CsAlO2 in Fd-3m by r²SCAN => volume 16.8 Å³/atom [observed: volume 16.60 Å³/atom (diffraction)]
YNi$_{2}$Ga$_{3}$ in P6/mmm by r²SCAN => magnetic moment 0.00 μB/atom
MgZrN$_{2}$(100) slab in I4$_{1}$/amd by r²SCAN => surface energy 1.31 J/m2
ScSbS$_{4}$ in I$\bar{4}$ by r2SCAN+rVV10 => formation energy -0.77 eV/atom
MgCN$_{2}$ in R$\bar{3}$m by r2SCAN, harmonic => lowest optical phonon at Γ (negative if imaginary) by r2SCAN 260 cm⁻¹, highest phonon at Γ without the LO shift by r2SCAN 2140 cm⁻¹, lowest phonon among the waves that double the cell (negative if imaginary) by r2SCAN 38 cm⁻¹, most imaginary phonon (negative, or 0 if there is none) by r2SCAN 0 cm⁻¹, top of the phonon spectrum by r2SCAN 2286 cm⁻¹, mean phonon frequency by r2SCAN 598 cm⁻¹
Nb$_{3}$WMo in C2/m by r²SCAN => magnetic moment 0.00 μB/atom
YRh$_{4}$B$_{4}$ in P4$_{2}$/nmc by r²SCAN => magnetic moment 0.00 μB/atom
MgTiN$_{2}$ in I4$_{1}$/amd by r²SCAN => calculated band gap 0.12 eV
Fe4Ni15Zn in P4/mmm by r²SCAN => magnetic moment 1.12 μB/atom
Tm$_{6}$IO$_{12}$ in R$\bar{3}$ by r²SCAN => bulk modulus 161 GPa
Hf$_{2}$TcCo(111) slab in Fm$\bar{3}$m by r²SCAN => work function 3.60 eV
SrMg2Bi2 in P-3m1 by r2SCAN+rVV10 => mean linear thermal expansion at 300 K in the full quasi-harmonic approximation by r2SCAN 15.0 10⁻⁶/K, share of the positive part of the expansion at 300 K that modes with a negative Grüneisen parameter cancel, by r2SCAN 1 %
(NH$_{4}$)$_{2}$(HSO$_{4}$)(H$_{2}$PO$_{4}$) in P2$_{1}$ by r2SCAN+rVV10 => density 1.89 g/cm³, energy above competing phases 8 meV/atom, cohesive energy 3.98 eV/atom
Ti$_{2}$Ge(20$\bar{2}$1) slab in P$\bar{6}$2m by r²SCAN => surface energy 2.08 J/m2
Ca$_{3}$N$_{2}$ in R$\bar{3}$c by r²SCAN => magnetic moment 0.00 μB/atom
ThNi$_{2}$H$_{6}$(10$\bar{1}$1) slab in P6/mmm, no spin by r²SCAN => work function 3.71 eV
BeIn$_{2}$Te$_{4}$ in I$\bar{4}$ by r2SCAN+rVV10 => scattering efficiency of the strongest Raman line above 50 cm⁻¹ 9631.0 10⁻⁹ per cm and steradian, scattering efficiency of all the Raman lines above 50 cm⁻¹, longitudinal ones aside 29776.6 10⁻⁹ per cm and steradian, share of the strongest Raman line in the spectrum's area 32 %, highest vibration at Γ, without the longitudinal shift 451 cm⁻¹
Ti$_{2}$NbB$_{4}$ in Immm by r²SCAN => shear modulus 225 GPa, Young's modulus 519 GPa
NiRh$_{3}$ in I4/mmm by r²SCAN => density 11.67 g/cm³, energy above competing phases 16 meV/atom, cohesive energy 5.23 eV/atom, states at Fermi level 1.05 per eV per atom
CaB4 in P4/mbm by r²SCAN => bulk modulus 149 GPa
Rb$_{2}$Mg$_{2}$S$_{3}$ in C2/m by r²SCAN => magnetic moment 0.00 μB/atom
AgGaTeS in Cc by r2SCAN+rVV10 => bulk modulus 58 GPa
Ba(SCN)$_{2}$ in C2/c by r²SCAN => density 2.75 g/cm³, energy above competing phases 135 meV/atom, cohesive energy 5.27 eV/atom
Ti$_{4}$MoC$_{4}$N in R$\bar{3}$m by r²SCAN => shear modulus 208 GPa, Young's modulus 503 GPa